{"compound": "Lu2Hf2O7", "space_group": "C2/m", "method": "HSE06 hybrid DFT", "maximum directional lattice thermal conductivity κ_lat at room temperature (BTE with HSE06 force constants) [W/m-K]": 5.84}
{"compound": "Ca2LaTaO6", "space_group": "Pc", "method": "HSE06 hybrid DFT", "maximum directional lattice thermal conductivity κ_lat at room temperature (BTE with HSE06 force constants) [W/m-K]": 1.68}
{"compound": "Al₂Ca₃O₆", "space_group": "I4/mmm", "method": "HSE06 hybrid DFT", "maximum directional lattice thermal conductivity κ_lat at room temperature (BTE with HSE06 force constants) [W/m-K]": 8.04}
{"compound": "Cr₂O₄Si", "space_group": "Fddd", "system": "temperature: 300", "method": "HSE06 hybrid DFT", "remark": "without scattering by spins", "maximum directional lattice thermal conductivity κ_lat at room temperature (BTE with HSE06 force constants) [W/m-K]": 23.13, "average isotopically pure lattice thermal conductivity at room temperature (BTE, HSE06) [W/m-K]": 14.82, "lattice thermal conductivity κ_a at room temperature (Boltzmann transport, HSE06 hybrid functional) [W/m-K]": 14.67, "b-axis lattice thermal conductivity at room temperature (HSE06, phonon BTE) [W/m-K]": 6.40, "κ_L along c at room temperature (HSE06, phonon BTE) [W/m-K]": 23.13}
{"compound": "CuGaS₄Sn", "space_group": "I4̄", "method": "HSE06 hybrid DFT", "maximum directional lattice thermal conductivity κ_lat at room temperature (BTE with HSE06 force constants) [W/m-K]": 11.83}
{"compound": "MgO₈Zn₇", "space_group": "P3m1", "method": "HSE06 hybrid DFT", "maximum directional lattice thermal conductivity κ_lat at room temperature (BTE with HSE06 force constants) [W/m-K]": 37.05}
{"compound": "AsGe₂Hg₂P₃", "space_group": "C2", "system": "temperature: 300", "method": "HSE06 hybrid DFT", "maximum directional lattice thermal conductivity κ_lat at room temperature (BTE with HSE06 force constants) [W/m-K]": 2.67, "average isotopically pure lattice thermal conductivity at room temperature (BTE, HSE06) [W/m-K]": 2.55, "relative contribution of four-phonon processes to the scattering of heat-carrying modes at room temperature, from the Boltzmann transport equation with HSE06 [%]": 17.5, "phonon mean-free-path at a normalised accumulated thermal conductivity of 0.5 at room temperature (Peierls–Boltzmann equation, HSE06) [nm]": 87.5, "lattice thermal conductivity κ_a at room temperature (Boltzmann transport, HSE06 hybrid functional) [W/m-K]": 2.54, "b-axis lattice thermal conductivity at room temperature (HSE06, phonon BTE) [W/m-K]": 2.52}
{"compound": "O₄SbY", "space_group": "P1̄", "system": "temperature: 300", "method": "HSE06 hybrid DFT", "maximum directional lattice thermal conductivity κ_lat at room temperature (BTE with HSE06 force constants) [W/m-K]": 6.24, "average isotopically pure lattice thermal conductivity at room temperature (BTE, HSE06) [W/m-K]": 5.49, "relative contribution of four-phonon processes to the scattering of heat-carrying modes at room temperature, from the Boltzmann transport equation with HSE06 [%]": 6.6, "phonon mean-free-path at a normalised accumulated thermal conductivity of 0.5 at room temperature (Peierls–Boltzmann equation, HSE06) [nm]": 34.5, "lattice thermal conductivity κ_a at room temperature (Boltzmann transport, HSE06 hybrid functional) [W/m-K]": 6.04, "b-axis lattice thermal conductivity at room temperature (HSE06, phonon BTE) [W/m-K]": 5.87}
{"compound": "MgS₂Zn", "space_group": "Pna2₁", "system": "temperature: 300", "method": "HSE06 hybrid DFT", "maximum directional lattice thermal conductivity κ_lat at room temperature (BTE with HSE06 force constants) [W/m-K]": 13.38, "average isotopically pure lattice thermal conductivity at room temperature (BTE, HSE06) [W/m-K]": 13.27, "relative contribution of four-phonon processes to the scattering of heat-carrying modes at room temperature, from the Boltzmann transport equation with HSE06 [%]": 8.5, "phonon mean-free-path at a normalised accumulated thermal conductivity of 0.5 at room temperature (Peierls–Boltzmann equation, HSE06) [nm]": 174.6, "lattice thermal conductivity κ_a at room temperature (Boltzmann transport, HSE06 hybrid functional) [W/m-K]": 12.29, "b-axis lattice thermal conductivity at room temperature (HSE06, phonon BTE) [W/m-K]": 12.81}
{"compound": "Ca2HfO4", "space_group": "Pbam", "system": "temperature: 300", "method": "HSE06 hybrid DFT", "maximum directional lattice thermal conductivity κ_lat at room temperature (BTE with HSE06 force constants) [W/m-K]": 13.97, "average isotopically pure lattice thermal conductivity at room temperature (BTE, HSE06) [W/m-K]": 8.74, "relative contribution of four-phonon processes to the scattering of heat-carrying modes at room temperature, from the Boltzmann transport equation with HSE06 [%]": 5.7, "phonon mean-free-path at a normalised accumulated thermal conductivity of 0.5 at room temperature (Peierls–Boltzmann equation, HSE06) [nm]": 23.3, "lattice thermal conductivity κ_a at room temperature (Boltzmann transport, HSE06 hybrid functional) [W/m-K]": 6.22, "b-axis lattice thermal conductivity at room temperature (HSE06, phonon BTE) [W/m-K]": 5.82}
{"compound": "Al₃CaLaO₇", "space_group": "P2₁", "method": "HSE06 hybrid DFT", "maximum directional lattice thermal conductivity κ_lat at room temperature (BTE with HSE06 force constants) [W/m-K]": 1.98}
{"compound": "AlCrO₈W₂", "space_group": "Cm", "system": "temperature: 300", "method": "HSE06 hybrid DFT", "remark": "without scattering by spins", "maximum directional lattice thermal conductivity κ_lat at room temperature (BTE with HSE06 force constants) [W/m-K]": 46.18, "average isotopically pure lattice thermal conductivity at room temperature (BTE, HSE06) [W/m-K]": 31.91, "lattice thermal conductivity κ_a at room temperature (Boltzmann transport, HSE06 hybrid functional) [W/m-K]": 25.02, "b-axis lattice thermal conductivity at room temperature (HSE06, phonon BTE) [W/m-K]": 46.18, "κ_L along c at room temperature (HSE06, phonon BTE) [W/m-K]": 23.09}
{"compound": "Zn3BeS4", "space_group": "R3m", "method": "HSE06 hybrid DFT", "maximum directional lattice thermal conductivity κ_lat at room temperature (BTE with HSE06 force constants) [W/m-K]": 17.42}
{"compound": "Ag2CdGeS4", "space_group": "Pmn21", "method": "HSE06 hybrid DFT", "maximum directional lattice thermal conductivity κ_lat at room temperature (BTE with HSE06 force constants) [W/m-K]": 1.29, "relative increase in HSE06 κ_ph at room temperature with all elements monoisotopic [%]": 0.69}
{"compound": "BeMgSe₂", "space_group": "I4̄2d", "method": "HSE06 hybrid DFT", "maximum directional lattice thermal conductivity κ_lat at room temperature (BTE with HSE06 force constants) [W/m-K]": 20.08}
{"compound": "LiGaMo2O8", "space_group": "P-1", "method": "HSE06 hybrid DFT", "maximum directional lattice thermal conductivity κ_lat at room temperature (BTE with HSE06 force constants) [W/m-K]": 1.49}
{"compound": "B₂HfO₆Pb", "space_group": "R3̄", "method": "HSE06 hybrid DFT", "maximum directional lattice thermal conductivity κ_lat at room temperature (BTE with HSE06 force constants) [W/m-K]": 2.48}
{"compound": "SrCaPb", "space_group": "Pnma", "method": "HSE06 hybrid DFT", "maximum directional lattice thermal conductivity κ_lat at room temperature (BTE with HSE06 force constants) [W/m-K]": 1.45}
{"compound": "AsCdInS", "space_group": "R3m", "method": "HSE06 hybrid DFT", "maximum directional lattice thermal conductivity κ_lat at room temperature (BTE with HSE06 force constants) [W/m-K]": 14.92}
{"compound": "chalcopyrite AgGaTe₂", "system": "temperature: 300", "method": "HSE06 hybrid DFT", "maximum directional lattice thermal conductivity κ_lat at room temperature (BTE with HSE06 force constants) [W/m-K]": 2.11, "average isotopically pure lattice thermal conductivity at room temperature (BTE, HSE06) [W/m-K]": 2.11, "relative contribution of four-phonon processes to the scattering of heat-carrying modes at room temperature, from the Boltzmann transport equation with HSE06 [%]": 21.2, "phonon mean-free-path at a normalised accumulated thermal conductivity of 0.5 at room temperature (Peierls–Boltzmann equation, HSE06) [nm]": 103.2, "lattice thermal conductivity κ_a at room temperature (Boltzmann transport, HSE06 hybrid functional) [W/m-K]": 2.11, "b-axis lattice thermal conductivity at room temperature (HSE06, phonon BTE) [W/m-K]": 2.11, "lab value": "thermal conductivity 1 W/(m K) (chalcopyrite, 300 K)"}
{"compound": "Ca₆O₈Zr", "space_group": "Fm3̄m", "method": "HSE06 hybrid DFT", "maximum directional lattice thermal conductivity κ_lat at room temperature (BTE with HSE06 force constants) [W/m-K]": 6.93}
{"compound": "Ho₂Se₂Te", "space_group": "Immm", "method": "HSE06 hybrid DFT", "maximum directional lattice thermal conductivity κ_lat at room temperature (BTE with HSE06 force constants) [W/m-K]": 3.85}
{"compound": "2H-S₂Sn", "system": "temperature: 300", "method": "HSE06+D3", "maximum directional lattice thermal conductivity κ_lat at room temperature (BTE with HSE06 force constants) [W/m-K]": 16.47, "average isotopically pure lattice thermal conductivity at room temperature (BTE, HSE06) [W/m-K]": 12.30, "relative contribution of four-phonon processes to the scattering of heat-carrying modes at room temperature, from the Boltzmann transport equation with HSE06 [%]": 3.7, "phonon mean-free-path at a normalised accumulated thermal conductivity of 0.5 at room temperature (Peierls–Boltzmann equation, HSE06) [nm]": 61.9, "lattice thermal conductivity κ_a at room temperature (Boltzmann transport, HSE06 hybrid functional) [W/m-K]": 16.47, "b-axis lattice thermal conductivity at room temperature (HSE06, phonon BTE) [W/m-K]": 16.47, "lab value": "S2Sn (P-3m1): thermal conductivity 3.45 W/(m K) (nanostructure, 16 nm, in the basal plane, 295 K, microfabricated thermoelectric measurement platform)"}
{"compound": "Sr3P4", "space_group": "Fdd2", "method": "HSE06 hybrid DFT", "maximum directional lattice thermal conductivity κ_lat at room temperature (BTE with HSE06 force constants) [W/m-K]": 2.34}
{"compound": "BiInO4", "space_group": "P21/c", "system": "temperature: 300", "method": "HSE06 hybrid DFT", "maximum directional lattice thermal conductivity κ_lat at room temperature (BTE with HSE06 force constants) [W/m-K]": 20.36, "average isotopically pure lattice thermal conductivity at room temperature (BTE, HSE06) [W/m-K]": 16.75, "relative contribution of four-phonon processes to the scattering of heat-carrying modes at room temperature, from the Boltzmann transport equation with HSE06 [%]": 5.3, "phonon mean-free-path at a normalised accumulated thermal conductivity of 0.5 at room temperature (Peierls–Boltzmann equation, HSE06) [nm]": 53.3, "lattice thermal conductivity κ_a at room temperature (Boltzmann transport, HSE06 hybrid functional) [W/m-K]": 15.62, "b-axis lattice thermal conductivity at room temperature (HSE06, phonon BTE) [W/m-K]": 14.99}
{"compound": "double perovskite La₂O₆TiZn", "method": "HSE06 hybrid DFT", "maximum directional lattice thermal conductivity κ_lat at room temperature (BTE with HSE06 force constants) [W/m-K]": 3.52}
{"compound": "K2SnTe5", "space_group": "I4/mcm", "system": "temperature: 300", "method": "HSE06 hybrid DFT", "maximum directional lattice thermal conductivity κ_lat at room temperature (BTE with HSE06 force constants) [W/m-K]": 0.88, "average isotopically pure lattice thermal conductivity at room temperature (BTE, HSE06) [W/m-K]": 0.50, "relative contribution of four-phonon processes to the scattering of heat-carrying modes at room temperature, from the Boltzmann transport equation with HSE06 [%]": 16.0, "phonon mean-free-path at a normalised accumulated thermal conductivity of 0.5 at room temperature (Peierls–Boltzmann equation, HSE06) [nm]": 7.1, "lattice thermal conductivity κ_a at room temperature (Boltzmann transport, HSE06 hybrid functional) [W/m-K]": 0.31, "b-axis lattice thermal conductivity at room temperature (HSE06, phonon BTE) [W/m-K]": 0.31}
{"compound": "Mg₂SSe", "space_group": "R3̄m", "system": "temperature: 300", "method": "HSE06 hybrid DFT", "maximum directional lattice thermal conductivity κ_lat at room temperature (BTE with HSE06 force constants) [W/m-K]": 5.11, "average isotopically pure lattice thermal conductivity at room temperature (BTE, HSE06) [W/m-K]": 5.23, "relative contribution of four-phonon processes to the scattering of heat-carrying modes at room temperature, from the Boltzmann transport equation with HSE06 [%]": 12.1, "phonon mean-free-path at a normalised accumulated thermal conductivity of 0.5 at room temperature (Peierls–Boltzmann equation, HSE06) [nm]": 14.1, "lattice thermal conductivity κ_a at room temperature (Boltzmann transport, HSE06 hybrid functional) [W/m-K]": 5.11, "b-axis lattice thermal conductivity at room temperature (HSE06, phonon BTE) [W/m-K]": 5.11}
{"compound": "Na₂O₄W", "space_group": "Fd3̄m", "method": "HSE06 hybrid DFT", "maximum directional lattice thermal conductivity κ_lat at room temperature (BTE with HSE06 force constants) [W/m-K]": 1.74}
{"compound": "spinel ZnIn2O4", "space_group": "Fd-3m", "method": "HSE06 hybrid DFT", "maximum directional lattice thermal conductivity κ_lat at room temperature (BTE with HSE06 force constants) [W/m-K]": 17.13}
{"compound": "KLi₂P", "space_group": "Pmmn", "system": "temperature: 300", "method": "HSE06 hybrid DFT", "maximum directional lattice thermal conductivity κ_lat at room temperature (BTE with HSE06 force constants) [W/m-K]": 4.64, "average isotopically pure lattice thermal conductivity at room temperature (BTE, HSE06) [W/m-K]": 2.97, "relative contribution of four-phonon processes to the scattering of heat-carrying modes at room temperature, from the Boltzmann transport equation with HSE06 [%]": 13.0, "phonon mean-free-path at a normalised accumulated thermal conductivity of 0.5 at room temperature (Peierls–Boltzmann equation, HSE06) [nm]": 7.4, "lattice thermal conductivity κ_a at room temperature (Boltzmann transport, HSE06 hybrid functional) [W/m-K]": 4.64, "b-axis lattice thermal conductivity at room temperature (HSE06, phonon BTE) [W/m-K]": 2.51}
{"compound": "F₆NiPb", "space_group": "R3̄", "system": "temperature: 300", "method": "HSE06 hybrid DFT", "remark": "without scattering by spins", "maximum directional lattice thermal conductivity κ_lat at room temperature (BTE with HSE06 force constants) [W/m-K]": 5.32, "average isotopically pure lattice thermal conductivity at room temperature (BTE, HSE06) [W/m-K]": 4.24, "lattice thermal conductivity κ_a at room temperature (Boltzmann transport, HSE06 hybrid functional) [W/m-K]": 3.69, "b-axis lattice thermal conductivity at room temperature (HSE06, phonon BTE) [W/m-K]": 3.69, "κ_L along c at room temperature (HSE06, phonon BTE) [W/m-K]": 5.32}